PBEsol predicts that Pd$_{2}$Sc$_{3}$Zn [P4/mmm, No. 123] has a calculated energy band gap of 0.0 eV.
HSE06 predicts that CaHfF6 [Fm-3m] has a calculated energy band gap of 9.5 eV.
When HfSiO4 (amorphous) is measured, the band gap is 6.0 eV. HSE06 predicts that hafnium silicate (HfSiO$_{4}$) [I-4m2, No. 119] has a calculated energy band gap of 6.4 eV.
optB86b-vdW gives ordered W$_{0.8}$Mo$_{0.2}$ [P-1, No. 2] a calculated energy band gap of 0.0 eV.
In experiments on ZrO2 (phase not stated), the band gap is 5.8 eV (gate oxide). LDA gives anatase-type zirconia (-1.2% biaxial strain in the (110) plane) a calculated energy band gap of 3.8 eV.
revPBE0 gives Sc2InN3 [I4/mmm] (at 5 GPa) a calculated energy band gap of 2.3 eV.
Measurements on N2 (Pa-3) find an optical gap of 8.5 eV (film, 6 K, VUV absorption). revPBE0 gives nitrogen (N) [C2/c, No. 15] a calculated energy band gap of 10.4 eV.
HSE06 gives AgAlHg$_{2}$Te$_{4}$ [I-42m, No. 121] (at 6 GPa) a calculated energy band gap of 1.3 eV.
rVV10 predicts that vanadium tetrafluoride (VF$_{4}$) [P2$_{1}$/c, No. 14] has a calculated energy band gap of 0.6 eV.
As measured, unstrained AgGaS2 (I-42d) has a band gap of 2.62 eV (298 K). LDA predicts that chalcopyrite AgGaS2 [I-42d] (+1.5% uniaxial strain along [001]) has a calculated energy band gap of 0.9 eV.
HSE06 predicts that ordered Sn$_{0.5}$Si$_{0.25}$Ge$_{0.25}$O$_{2}$ [I-4m2, No. 119] has a calculated energy band gap of 3.7 eV.
HISS gives BeS$_{4}$TeZn$_{4}$ [R3m, No. 160] (-3.6% uniaxial strain along [11-20]) a calculated energy band gap of 1.2 eV.